{"formula": "Pt2GeSi", "sg": "Pmma", "case": "+3% biaxial strain in the (001) plane, other dimensions held", "xc": "DFT (PBE)", "calculated band gap [eV]": 0.0}
{"formula": "Sr3AlAs3", "sg": "Cmce", "case": "-4.5% uniaxial deformation along [100], cell otherwise fixed", "xc": "DFT (PBE)", "mean electron mass [m_e]": 0.47}
{"formula": "BiIn2GaO6", "sg": "R3", "xc": "vdW-DF2", "remark": "doubtful: it includes the strain energy of another functional's geometry", "energy of formation [eV/atom]": -1.6}
{"formula": "InNbO4", "sg": "Cmmm", "xc": "HSE06@PBE", "calculated band gap [eV]": 4.1}
{"formula": "Mo4SeTe7", "sg": "Pm", "xc": "DFT-LDA", "calculated band gap [eV]": 0.6}
{"formula": "Cs2SbNbO6", "sg": "P4/mmm", "xc": "MACE-MPA-0 (machine-learned potential)", "elastic constant C44 [GPa]": 90.45, "Poisson's ratio (Hill average)": 0.212, "longitudinal speed of sound in a polycrystal [km/s]": 6.134, "transverse speed of sound in a polycrystal [km/s]": 3.706, "elastic Debye temperature [K]": 498.9}
{"formula": "rock-salt AgCl", "sg": "Fm-3m", "case": "+0.8% uniaxial strain along [001]", "xc": "GFN1-xTB (tight binding)", "calculated smallest direct gap [eV]": 3.126, "measured": "unstrained AgCl (Fm-3m): smallest direct gap = 5.15 eV"}
{"formula": "MnCoPd2", "sg": "Pmmm", "case": "uniaxial [001] strain of -0.5%", "xc": "MACE-MPA-0 (machine-learned potential)", "volume [Å³/atom]": 14}
{"formula": "SnSi5Ge6", "sg": "P3m1", "case": "ε_biax = +3% in the (0001) plane, all other strains zero", "xc": "DFT (PBEsol)", "energy relative to the unstrained cell [meV/atom]": 21.01, "mean in-plane stress, positive in tension [GPa]": 4.857}
{"formula": "MoSSe", "sg": "P-6m2", "xc": "HSE06@PBE", "calculated smallest direct gap [eV]": 1.404}
{"formula": "Mn2SnS4", "sg": "Cmmm", "case": "under biaxial strain of +2.4% in the (001) plane", "xc": "PET-OMat-S (machine-learned potential)", "volume [Å³/atom]": 21}
{"formula": "TaSbO5", "sg": "I4mm", "xc": "SevenNet-0 (machine-learned potential)", "volume [Å³/atom]": 19}
{"formula": "KSrWNbO6", "sg": "F-43m", "xc": "r2SCAN meta-GGA", "energy of formation [eV/atom]": -2.8}
{"formula": "CaTiO2Te", "sg": "P3m1", "case": "+2.25% [0001]/[1-100] shear strain", "xc": "DFT (PBE)", "density of states within about 0.2 eV of the Fermi level [states/eV per atom]": 0.242, "energy relative to the unstrained cell [meV/atom]": 1.093, "shear stress [GPa]": 0.911}
{"formula": "YIn4N5", "sg": "I4/m", "case": "+1.5% biaxial strain in the (001) plane", "xc": "r2SCAN meta-GGA", "volume [Å³/atom]": 13}
{"formula": "LiNbO3", "sg": "Cmcm", "xc": "HSE06@PBE", "calculated smallest direct gap [eV]": 5.366, "measured": "LiNbO3 (R3c): smallest direct gap = 4.12 eV (optical absorption)"}
{"formula": "KCaCO3F", "sg": "P-6m2", "case": "under biaxial strain of +1% in the (0001) plane", "xc": "PET-MAD-S 1.6 (machine-learned potential)", "energy relative to the unstrained cell [meV/atom]": 1.149, "mean in-plane stress, positive in tension [GPa]": 1.262}
{"formula": "MnNiSb2S6", "sg": "C2", "xc": "DFT-LDA", "density of states within about 0.2 eV of the Fermi level [states/eV per atom]": 0.606, "spin polarisation near the Fermi level [%]": -6.86, "largest spin moment on one atom [μB]": 2.060}
{"formula": "Hg4ZnS2Se3", "sg": "Imm2", "xc": "PET-OMat-S+D3(BJ) (machine-learned potential)", "volume [Å³/atom]": 26}
{"formula": "GaAlN2", "sg": "P3m1", "case": "+0.75% uniaxial strain along [0001]", "xc": "DFT (PBE)", "lattice constant a [Å]": 3.168, "lattice constant c [Å]": 20.71, "density [g/cm³]": 4.602, "mean distance to the nearest neighbour [Å]": 1.928, "shortest distance from Ga to its first shell of neighbours [Å]": 1.949, "longest distance from Ga to its first shell of neighbours [Å]": 1.994}
{"formula": "RbKHgO2", "sg": "I4mm", "case": "+2.4% uniaxial strain along [001]", "xc": "PBE0@PBE", "calculated smallest direct gap [eV]": 4.207}
{"formula": "BiTaSe4", "sg": "P-6m2", "case": "+1.5% biaxial strain in the (0001) plane", "xc": "PBE+D3(BJ)", "density of states within about 0.2 eV of the Fermi level [states/eV per atom]": 0.767, "energy relative to the unstrained cell [meV/atom]": 3.939, "mean in-plane stress, positive in tension [GPa]": 1.758}
{"formula": "FeZn3Ni3Ge", "sg": "P4mm", "xc": "DFT (PBEsol)", "energy of formation [eV/atom]": -0.1}
{"formula": "K2SnCl6", "sg": "P21/c", "case": "+0.8% biaxial strain in the (010) plane", "xc": "TASK", "calculated smallest direct gap [eV]": 4.125}
{"formula": "Ba2ZrSnO6", "sg": "Fm-3m", "xc": "DFT (PBEsol)", "mean electron mass [m_e]": 0.46}
{"formula": "FeGe2", "sg": "Fmmm", "case": "at 20 GPa", "xc": "r2SCAN+rVV10", "calculated band gap [eV]": 0.0, "measured": "FeGe2 (I4/mcm) at ambient pressure: band gap = 0 eV (metallic, no gap)"}
{"formula": "RbCuScN2", "sg": "P-4m2", "case": "uniaxial [100] strain of +1%", "xc": "DFT (PBEsol)", "remark": "doubtful", "energy relative to the unstrained cell [meV/atom]": 0.272, "uniaxial stress, positive in tension [GPa]": 0.614}
{"formula": "FeSe2", "sg": "P63/mmc", "xc": "PBE+D3(BJ)", "net moment [μB/atom]": 0.6}
{"formula": "PtNiV2O6", "sg": "Pbam", "xc": "PBE+U", "energy of formation [eV/atom]": -1.8}
{"formula": "galena (PbS)", "sg": "Fm-3m", "case": "started as Pmmn", "xc": "DFT (PBEsol)", "shear modulus (Hill average) [GPa]": 33.16, "Young's modulus (Hill average) [GPa]": 84.06, "elastic constant C11 [GPa]": 148.9, "elastic constant C12 [GPa]": 15.98, "elastic constant C44 [GPa]": 19.96, "energy relative to the rocksalt structure [meV/atom]": -0.59, "measured": "shear modulus = 32.6 GPa (galena, 293 K), Young's modulus = 70.2 GPa (300 K, from measured sound speeds, ultrasonic pulse-echo), C11 = 127 GPa (galena, single crystal, 298 K), C12 = 29.8 GPa (galena, single crystal, 298 K), C44 = 24.8 GPa (300 K)"}
{"formula": "PtPdSi2", "sg": "Pmc21", "case": "under biaxial strain of +1.2% in the (010) plane", "xc": "r2SCAN meta-GGA", "lattice constant a [Å]": 3.586, "lattice constant b [Å]": 5.979, "lattice constant c [Å]": 5.649, "density [g/cm³]": 9.807, "mean distance to the nearest neighbour [Å]": 2.432, "shortest distance from Si to its first shell of neighbours [Å]": 2.412}
{"formula": "W2SeTe3", "sg": "P3m1", "xc": "PBE+D3(BJ)", "energy of formation [eV/atom]": -0.2}